First-principles data

Ba3ZrRu2O9 [P63/mmc, #194]; DFT-r2SCAN; calculated band gap: 0.00 eV
Pt2PdSi (131) surface [Cmcm, #63]; DFT-r2SCAN; surface energy per unit area: 1.57 J/m2
La2NiP [Cmcm, #63]; DFT-r2SCAN; bulk modulus B: 57 GPa
gamma-aluminum hydride; DFT-HSE06; atomic volume: 9.5 Å³/atom [expt.: volume = 9.52 Å³/atom (293 K, diffraction)]
Ta5Nb2W5 (010) surface [C2/m, #12]; the study of adsorption in HSE06 (starting from r2SCAN's structures); HSE06-calculated oxygen adsorption energy ΔE_O: -2.547 eV
RhIn15Ga16Sb32 [C2]; r2SCAN+rVV10; calculated band gap: 0.00 eV
Ba6Pt2Zn [P-31m, #162]; DFT-r2SCAN; calculated band gap: 0.00 eV
Co17Ni12 [I-43m]; DFT-r2SCAN; mass density: 9.02 g cm⁻³; E_compound − E_competing phases: 100 meV atom⁻¹; cohesive energy E_c: 4.59 eV per atom; total DOS at the Fermi energy: 0.85 per eV per atom
Co3Ni13 [Amm2]; DFT-r2SCAN; atomic volume: 10.6 Å³/atom
ScTa4C4 [I4/m, #87]; DFT-r2SCAN; mass density: 12.03 g cm⁻³; E_compound − E_competing phases: 1 meV atom⁻¹; cohesive energy E_c: 8.12 eV per atom; total DOS at the Fermi energy: 0.18 per eV per atom
delafossite silver cobalt oxide [R-3m, #166], NM calculation; DFT-r2SCAN; atomic volume: 10.9 Å³/atom
Ca2HfO4 [Pbca, #61]; DFT-r2SCAN; bulk modulus B: 137 GPa
Be15FeO16 [Cm, #8]; DFT-r2SCAN (remark: without LO-TO splitting); top zone-centre optical mode: 957 cm⁻¹
BiIn2Se4I [Pnma, #62]; r2SCAN+rVV10; calculated band gap: 1.76 eV
CaB2C6 [Cccm, #66]; DFT-r2SCAN; E_form: -0.22 eV per atom
LaCu2Si2 [I4/mmm]; DFT-r2SCAN; average formation energy E_f for a vacancy set: 1.90 eV
Sr3Ga2O6 [P1, #1]; DFT-r2SCAN; atomic volume: 16.2 Å³/atom
ZnGa4As4S [R3m]; DD-r2SCANH with spin-orbit coupling; calculated band gap: 1.47 eV
HfTa3C4 (100) surface [Pm-3m, #221]; DFT-r2SCAN; surface energy per unit area: 1.71 J/m2
RbScO2 [R-3m, #166], element: O; r2SCAN, initial state alone; average O 1s binding energy in the initial-state approximation: 525.91 eV; initial-state ΔE_B of O 1s (max − min over sites): 0.00 eV
BaRhSn4 (010) surface [Cmcm, #63]; RPBE; DFT-RPBE CO adsorption energy: -0.18 eV; DFT-RPBE COOH adsorption energy: -0.09 eV; difference in adsorption energies ΔΔE_ads(CO − COOH) at the RPBE level: -0.09 eV
Be8Cd8Ge16BiP31 [P1, #1], pH: 7; a Pourbaix diagram (r2SCAN, with tabulated energies of ions and oxides); Gibbs free energy relative to the stable Pourbaix phases at 1.23 V and pH 7: 6.58 eV per atom; dissolved plus gaseous atom fraction on an O- and H-free basis (pH = 7, E = 1.23 V): 78 %; V(O-containing solid products)/V(parent) at pH 7, E = 1.23 V: 0.5
Fe3Rh [Fm-3m, #225]; DFT-r2SCAN; average formation energy E_f for a vacancy set: 1.85 eV
NbW7Se16 [P-6m2, #187]; r2SCAN+rVV10; mass density: 8.81 g cm⁻³; E_compound − E_competing phases: 6 meV atom⁻¹; cohesive energy E_c: 5.19 eV per atom; total DOS at the Fermi energy: 0.19 per eV per atom
BiSb2Te3 (0001) surface [P-3m1, #164]; DFT-r2SCAN; work function Φ: 4.52 eV
Pb15Tm8MgSb8O48 [P1, #1]; r2SCANh (remark: 4f moments left out); total magnetic moment per atom: 0.00 Bohr magnetons per atom
LaPd2Zn [Pnma, #62]; DFT-r2SCAN; area-weighted mean surface energy from the Wulff construction: 1.099 J/m2; proportion of the equilibrium particle surface occupied by the dominant facet type: 21 %; equilibrium morphology flatness: 1.09; elongation of the Wulff shape: 1.13; Wulff shape sphericity Ψ: 0.96; E_f of a 5 nm nanoparticle: -0.602 eV per atom
MgCd2Se3 (100) surface [Cmc21, #36]; DFT-r2SCAN; surface energy per unit area: 0.35 J/m2
Ag2O3 (silver(III) oxide) [Fdd2, #43]; DFT-HSE06; calculated band gap: 1.75 eV
PrCuS2 [P21/c], (102) surface; DFT-r2SCAN; surface energy per unit area: 0.51 J/m2
ZrMoO4 [I41/amd], (112) surface; r2SCAN+U+rVV10; valence band maximum below the vacuum level: 6.29 eV
PtGeSe [Pca21], (100) surface, atoms: as cut; HSE06, as a correction to r2SCAN+rVV10; ionization potential from the HSE06 hybrid functional: 5.75 eV; E_vac − E_C (HSE06): 4.66 eV